| compound | symmetry | system | lab value | theory | remark | result |
|---|---|---|---|---|---|---|
| Sc₆PSb₅ | C2/m | - | - | PET-MAD-S 1.6 (machine-learned potential) | - | Hill shear modulus 43.88 GPa; isotropic Young's modulus in the Voigt–Reuss–Hill (VRH) scheme 109.2 GPa; isotropic Poisson ratio (VRH) 0.244; polycrystalline P-wave velocity 5.015 km/s; aggregate shear-wave velocity V_S 2.917 km/s; Debye temperature from elastic constants 332.2 K |
| Li5BiO5 | C2/m | - | - | LDA | - | ΔE_f -1.87 eV per atom |
| HfPd₂In | P4/mmm | +0.8% biaxial strain parallel to (001) | - | r2SCAN | - | out-of-plane strain normal to (001) -0.917 % |
| A15 Cr₃Pt | - | - | - | WC | - | calculated bandgap 0.00 eV |
| VCrAs₂ | Pmc2₁ | - | - | MACE-MPA-0 (machine-learned potential) | - | volume 15.1 Å^3/atom |
| VRuCoAl | P4mm | - | - | PBEsol | - | min. optical phonon freq. at Γ (imag. as negative) 177.9 cm^-1 |
| NaSbS2 | C2/m | +1.5% biaxial strain in the (001) plane | unstrained NaSbS2 (P-1): volume = 23.95 Å³/atom (diffraction) | PET-OMAD-S (machine-learned potential) | - | volume 23.0 Å^3/atom |
| Ta₃W₂Mo₃ | Imm2 | - | - | r2SCAN | - | ΔE_f -0.09 eV per atom |
| Ti2MoSi2 | P4/mbm | on the lattice of V2MoSi2 | - | PBEsol+SOC | - | electronic density of states near the Fermi level (within about 0.2 eV) 0.450 states/eV per atom |
| Mn₂CoGe | F-43m | - | - | SevenNet-l3i5 (machine-learned potential) | - | volume 11.8 Å^3/atom |
| Li₃MoO₃H₃ | R3 | - | - | r2SCAN | doubtful | hole effective mass m_h* harmonically averaged over directions 3.319 m0 |
| ZnH₁₂TeO₉ | R3 | under 3 GPa pressure | - | r2SCAN | - | volume 8.2 Å^3/atom |
| gallium bismuthide | I4/m | under 2 GPa pressure | - | r2SCAN | - | volume change -3.807 % |
| LaMn2Sn2N | Cmmm | on the lattice of LaMn2Ge2N | - | PBEsol | doubtful: the average over energy may be far from the value at the Fermi level itself, and can even change the other way | electronic density of states near the Fermi level (within about 0.4 eV) 0.691 states/eV per atom |
| FeIr4Ni4 | I4/mmm | - | - | PET-OMat-S (machine-learned potential) | - | second-order elastic constant C44 145.3 GPa; isotropic Poisson ratio (VRH) 0.286; polycrystalline P-wave velocity 4.981 km/s; aggregate shear-wave velocity V_S 2.728 km/s; Debye temperature from elastic constants 388.4 K |
| Mg₂Ge₂Se₃Te₃ | Cm | under biaxial strain of +2% in the (001) plane, other dimensions fixed | - | r²SCAN+rVV10 | - | electronic density of states near the Fermi level (within about 0.2 eV) 0.083 states/eV per atom; strain energy E_s 5.547 meV/atom; average in-plane normal stress (+ tensile, − compressive) 1.654 GPa |
| Cs₂Li₂HfS₄ | C222 | - | - | GW (G0W0 from HSE06) | - | calculated direct band gap 5.668 eV |
| Y₅Te₇ | C2/m | - | - | r2SCAN | - | volume 32.3 Å^3/atom |
| neon | Im-3m | +1% biaxial strain parallel to (001) | unstrained Ne (fcc, Fm-3m): density = 1.507 g/cm³ (0 K) | HSE06+D3 | doubtful: two programs disagree under rVV10 | ρ 1.849 g/cm³; mean nearest-neighbour distance 2.866 Å; min. Ne–1NN distance 2.866 Å; longest Ne–neighbour distance in the first coordination sphere 2.866 Å; out-of-plane strain normal to (001) -2.015 % |
| B2 VRu | Pm-3m | started as P4/mmm | - | mBEEF | - | ΔE_f -0.31 eV per atom |
| Ba₂Ag₄InSi₃ | P-4m2 | - | - | AM05 | - | volume 22.4 Å^3/atom |
| C₇H₈S | P2₁ | under 2 GPa pressure | - | r²SCAN+D3(BJ) | - | conduction-band effective mass 1.18 m0 |
| Ti2VRuN4 | P-6m2 | - | - | PBEsol | - | volume 9.2 Å^3/atom |
| FePd₂Se₂ | Ibam | -0.8% [010] uniaxial strain | - | HSE06 | - | electronic density of states near the Fermi level (within about 0.2 eV) 0.329 states/eV per atom; spin polarization around the Fermi energy 17.34 %; largest atomic spin magnetic moment 2.837 Bohr magnetons |
| gallium(II) bromide | Cm | - | - | LDA | - | calculated direct band gap 2.848 eV |
| Ca2ZnGe | Fm-3m | - | - | AM05 | - | ΔE_f -0.45 eV per atom |
| Dy₂BiO₂ | I4/mmm | under 5 GPa pressure | - | PBEsol+SOC | - | electronic density of states near the Fermi level (within about 0.2 eV) 2.236 states/eV per atom; largest atomic spin magnetic moment 4.665 Bohr magnetons; maximum absolute local orbital moment 2.846 Bohr magnetons |
| CBr₂Se₄ | Pna2₁ | - | - | rVV10 | - | calculated bandgap 1.04 eV |
| MnCoAl2 | P4/mmm | - | - | WC | - | m_L (most magnetic element) 0.024 Bohr magnetons |
| Y₅NiSe₄ | I4/m | under biaxial strain of +2.4% in the (001) plane, other dimensions fixed | - | r²SCAN+rVV10 | - | electronic density of states near the Fermi level (within about 0.2 eV) 0.715 states/eV per atom; strain energy E_s 14.67 meV/atom; average in-plane normal stress (+ tensile, − compressive) 3.771 GPa |
| Sc2TiO3 | P-3m1 | - | - | MACE-MPA-0 (machine-learned potential) | - | volume 10.9 Å^3/atom |
| Mo₂WSi₃C₆ | P3m1 | - | - | PBEsol | - | reflectance at 589 nm 42.71 %; refractive index at 589 nm 3.074; absorption index k at 589 nm 2.205; refractive index at 193 nm 2.436; absorption index k at 193 nm 1.895 |